| compound | space group | case | method | result | expt. |
|---|---|---|---|---|---|
| Nb3Cu | Pm-3n, #223 | - | rSCAN | electronic density of states near the Fermi level (within about 0.2 eV) 1.338 states/eV per atom | - |
| Ir2Pb5 | C2/c, #15 | - | HSE12s | electronic density of states near the Fermi level (within about 0.4 eV) 0.407 states/eV per atom | - |
| hexagonal chromium disilicide | - | +0.5% uniaxial strain along [0001] | SevenNet-l3i5 (machine-learned potential) | average volume per atom 11.9 Å^3/atom | unstrained CrSi2 (P6422): volume = 12.02 Å³/atom (diffraction) |
| Pd2NiSi2 | P3m1, #156 | - | PET-OMat-S (machine-learned potential) | average volume per atom 15.6 Å^3/atom | - |
| AgCu3 | Pmmn, #59 | - | MS-B86bl | electronic density of states near the Fermi level (within about 0.2 eV) 0.301 states/eV per atom | - |
| Cu4AgAl5 | P4/mmm, #123 | +2.4% uniaxial strain along [110], other dimensions held | HSE | calculated band gap 0.00 eV | - |
| H2InCl5 | P1, #1 | - | PBEsol+D3(BJ) | calculated band gap 3.55 eV | - |
| D019 Fe3Ge | P63/mmc | - | r²SCAN | electronic density of states near the Fermi level (within about 0.2 eV) 0.533 states/eV per atom; spin polarisation near the Fermi level -21.67 %; maximum atom-resolved spin moment 2.681 μB | ordered moment = 2 μB (hexagonal kagome, Mn3Sn type, for Fe) |
| MgAs4O8 | P-1, #2 | - | HSE | formation energy per atom -1.30 eV atom⁻¹ | - |
| CuPt-ordered InAs0.5Sb0.5 | - | at 6 GPa | GGA-PBEsol | electronic density of states near the Fermi level (within about 0.2 eV) 0.028 states/eV per atom | - |
| HfSnS3Se | Cm, #8 | - | HSE06+D3(BJ) | calculated minimum direct band gap 1.181 eV | - |
| V3Ir2 | P4/mmm, #123 | - | PET-OMat-S (machine-learned potential) | single-crystal elastic constant C44 116.1 GPa; νH 0.318; polycrystalline longitudinal sound velocity 5.429 km/s; polycrystalline transverse sound velocity 2.802 km/s; θD^el 389.4 K | - |
| PdGeS | Pca21 | +0.75% biaxial strain in the (010) plane | mBJ | energy at which optical absorption first reaches 10 per micrometre 1.054 eV; spectral reflectance at 589 nm 52.59 %; refractive index n (λ = 589 nm) 4.903; extinction coefficient k at 589 nm 2.554; refractive index n (λ = 193 nm) 1.436; extinction coefficient k at 193 nm 1.732 | - |
| CaPdPO6 | P312, #149 | -1.2% biaxial strain in the (0001) plane | GGA-PBEsol | average volume per atom 11.2 Å^3/atom | - |
| Cu3AsCl3 | Pm | - | GGA-PBEsol | min. optical phonon freq. at Γ (imag. as negative) 45.04 cm-1 | - |
| Y3C2 | R-3m, #166 | at 1.5 GPa | GGA-PBEsol | electronic density of states near the Fermi level (within about 0.2 eV) 0.395 states/eV per atom | - |